DFT results

Formula, Space group, Case, Theory, Result, lab value
Cd₂ZnSeTe₂, "P3m1, no. 156", -, r²SCAN, unit-cell parameter a 4.428 angstrom; c 10.88 angstrom; mass density 5.614 g/cm^3; mean nearest-neighbour distance 2.644 angstrom, -
Mg₂BN₂Br, "C2/c, no. 15", -, HSE06, "unit-cell parameter a 9.135 angstrom; unit-cell parameter b 6.600 angstrom; c 6.512 angstrom; mass density 2.996 g/cm^3; mean nearest-neighbour distance 1.809 angstrom; ∠(a, c) of the conventional cell 109.1 °", "a = 9.151, b = 6.621, c = 6.476 Å (powder diffraction, on the paper's own axes); Mg2BN2Br (monoclinic): density = 3.004 g/cm³ (powder, X-ray density)"
Pb₃SeTe₂, "P3̄m1, no. 164", -, HSE06, unit-cell parameter a 7.838 angstrom; unit-cell parameter b 4.525 angstrom; c 11.09 angstrom; mass density 8.073 g/cm^3; mean nearest-neighbour distance 3.178 angstrom; average distance between Se and its 6 nearest neighbours 3.114 angstrom, -
Ti2CSi, P63/mmc, +1% biaxial strain in the (0001) plane, r²SCAN, unit-cell parameter a 3.078 angstrom; c 12.71 angstrom; mass density 4.325 g/cm^3; mean nearest-neighbour distance 2.265 angstrom; minimum first-shell distance around Si 2.684 angstrom; longest Si bond length in the first coordination shell 2.684 angstrom, "unstrained Ti2CSi (P63/mmc): a = 3.047, c = 12.804 Å (powder XRD)"
B₇N₄P₃, "I4̄m2, no. 119", at 3 GPa, r²SCAN, unit-cell parameter a 2.840 angstrom; c 27.95 angstrom; mass density 3.309 g/cm^3; mean nearest-neighbour distance 1.723 angstrom; minimum first-shell distance around N 1.652 angstrom; longest N bond length in the first coordination shell 1.662 angstrom, -
ZnHgTi₂O₆, "R3, no. 146", +2.4% uniaxial strain along [0001], r²SCAN, unit-cell parameter a 5.179 angstrom; c 14.69 angstrom; mass density 6.683 g/cm^3; mean nearest-neighbour distance 1.935 angstrom; minimum first-shell distance around Ti 1.877 angstrom; longest Ti bond length in the first coordination shell 2.099 angstrom, -
NaSrAs, "F4̄3m, no. 216", -, r²SCAN, unit-cell parameter a 7.199 angstrom; mass density 3.303 g/cm^3; mean nearest-neighbour distance 3.117 angstrom, -
ScIn₂N₃, "P3̄m1, no. 164", -2.25% biaxial strain in the (0001) plane, r²SCAN, unit-cell parameter a 3.201 angstrom; c 8.019 angstrom; mass density 7.387 g/cm^3; mean nearest-neighbour distance 2.270 angstrom; minimum first-shell distance around N 2.239 angstrom; longest N bond length in the first coordination shell 2.304 angstrom, -